Calculated properties

## TiV2C2 in C2/m
PET-OMat-S (machine-learned potential) results
maximum phonon frequency at Γ (simulation cell): 690.9 cm⁻¹

## monoclinic tungsten trioxide in No. 14
DFT-PBEsol results
cell length a: 7.613 Å
b: 7.503 Å
unit cell dimension c: 10.78 Å
ρ: 7.036 g/cm^3
⟨d_NN⟩: 1.798 Å
β (conventional cell): 134.7 °
experimental value: a = 7.297, b = 7.528, c = 7.68 Å (monoclinic, powder, P21/n setting, XRD Rietveld refinement, on the paper's own axes), density 7.3 g/cm³

## tetragonal MgYZn2Al in No. 119
hybrid DFT (HSE06) results
N(E) within ~0.2 eV of E_F: 0.381 states/eV per atom

## CaPtSiGe2 in I4mm
AM05 results
formation enthalpy: -0.62 eV atom⁻¹